## Ag2GeS2Te (Imm2)
GGA-PBEsol results
remark: without LO-TO splitting
highest Γ-point phonon frequency: 380 1/cm

## TlGeSbCl6 (P312), on the lattice of TlGeSbBr6
r2SCAN meta-GGA results
remark: without LO-TO splitting
highest Γ-point phonon frequency: 231 1/cm

## Ca₂O₄Sn (No. 55), at 3 GPa
r2SCAN meta-GGA results
remark: without LO-TO splitting
highest Γ-point phonon frequency: 635 1/cm

## SrCaSc4O8 (F-43m), +2.25% biaxial strain in the (110) plane, other dimensions held
rigid-ion Morse (force field) results
remark: without LO-TO splitting
highest Γ-point phonon frequency: 750 1/cm

## MgTe (No. 166), [112̄0] axis strained uniaxially by -2%
r2SCAN+D3(BJ) results
remark: without LO-TO splitting
highest Γ-point phonon frequency: 266 1/cm

## BiInMg (No. 216), at 3 GPa
PET-OMAD-S (machine-learned potential) results
remark: without LO-TO splitting
highest Γ-point phonon frequency: 162 1/cm

## Zn3PtSn8 (Pm-3m)
HSE06 hybrid DFT results
remark: without LO-TO splitting
highest Γ-point phonon frequency: 150 1/cm

## NiSn₂ (No. 225)
GGA-PBEsol results
remark: without LO-TO splitting
highest Γ-point phonon frequency: 167 1/cm

## Al₆AsBP₆ (No. 160)
PET-MAD-S 1.6 (machine-learned potential) results
remark: without LO-TO splitting
highest Γ-point phonon frequency: 700 1/cm

## Ag₂BaS₂Se₂Sn (No. 5), +1% biaxial strain parallel to (001)
r2SCAN meta-GGA results
remark: without LO-TO splitting
highest Γ-point phonon frequency: 338 1/cm

## AgGaMg₂Se₄ (No. 121)
PET-OMAD-S (machine-learned potential) results
remark: without LO-TO splitting
highest Γ-point phonon frequency: 279 1/cm

## Cl₆PdS₂ (No. 2), at 3 GPa
rVV10 results
remark: without LO-TO splitting
highest Γ-point phonon frequency: 464 1/cm

## O₃Y₂ (No. 60), at 15 GPa
r2SCAN meta-GGA results
remark: without LO-TO splitting
highest Γ-point phonon frequency: 635 1/cm
experimental value: O3Y2 (Ia-3) at ambient pressure: highest zone-centre phonon = 592 cm⁻¹ (powder, Raman)

## Ta3Nb4 (I4/mmm), -1.5% biaxial strain in the (110) plane
GGA-PBEsol results
remark: without LO-TO splitting
highest Γ-point phonon frequency: 216 1/cm

## CdS₄Se₂Zn₅ (No. 156)
HSE06 hybrid DFT results
remark: without LO-TO splitting
highest Γ-point phonon frequency: 333 1/cm

## RuPdP (F-43m)
BLYP results
remark: without LO-TO splitting
highest Γ-point phonon frequency: 279 1/cm

## AsAt3 (R-3)
HSE06+D3 results
remark: without LO-TO splitting
highest Γ-point phonon frequency: 189 1/cm

## BaNi₂Si (No. 59)
HSE12 results
remark: without LO-TO splitting
highest Γ-point phonon frequency: 369 1/cm

## AlCo₂Si (No. 225), +1.6% biaxial strain parallel to (110)
HSE06 hybrid DFT results
remark: without LO-TO splitting
highest Γ-point phonon frequency: 374 1/cm

## Co₂Cu₂NiPt (No. 123), -1% biaxial strain parallel to (001)
GGA-PBEsol results
remark: without LO-TO splitting
highest Γ-point phonon frequency: 282 1/cm

## Au2Ag2SnSb (I4mm)
r2SCAN meta-GGA results
remark: without LO-TO splitting
highest Γ-point phonon frequency: 139 1/cm

## Pb4Se2STe (Cm), +2% uniaxial strain along [001], other dimensions held
GFN1-xTB (tight binding) results
remark: without LO-TO splitting
highest Γ-point phonon frequency: 243 1/cm

## HgO₂Sr (No. 194), keeping the CaHgO₂ lattice
GGA-PBEsol results
remark: without LO-TO splitting
highest Γ-point phonon frequency: 807 1/cm

## CaNaP (No. 129)
PET-OMAD-S (machine-learned potential) results
remark: without LO-TO splitting
highest Γ-point phonon frequency: 266 1/cm

## CGe₆Si (No. 160), [0001] axis strained uniaxially by +0.5%
GGA-PBEsol results
remark: without LO-TO splitting
highest Γ-point phonon frequency: 722 1/cm

## half-Heusler AlLiSi
PET-OMAD-S (machine-learned potential) results
remark: without LO-TO splitting
highest Γ-point phonon frequency: 372 1/cm

## N₂Sn (No. 205)
GGA-PBEsol results
remark: without LO-TO splitting
highest Γ-point phonon frequency: 899 1/cm

## In2PAs (C2/m)
GFN1-xTB (tight binding) results
remark: without LO-TO splitting
highest Γ-point phonon frequency: 464 1/cm

## LuSeF (P4/nmm)
GGA-PBEsol results
remark: without LO-TO splitting
highest Γ-point phonon frequency: 313 1/cm

## ordered NiMo₀.₅W₀.₅Ge₂Si₂ (No. 21), keeping the Ti₂MoWGe₄Si₄ lattice
GGA-PBEsol results
remark: doubtful: the cells may differ in a second way, such as a distortion that only some of them made, so their differences needn't come from the stated change; without LO-TO splitting
highest Γ-point phonon frequency: 337 1/cm

## AgCu₃Hg₂ (No. 164)
PET-OMat-S (machine-learned potential) results
remark: without LO-TO splitting
highest Γ-point phonon frequency: 151 1/cm

## MgSe₂Sn (No. 186)
rVV10 results
remark: without LO-TO splitting
highest Γ-point phonon frequency: 292 1/cm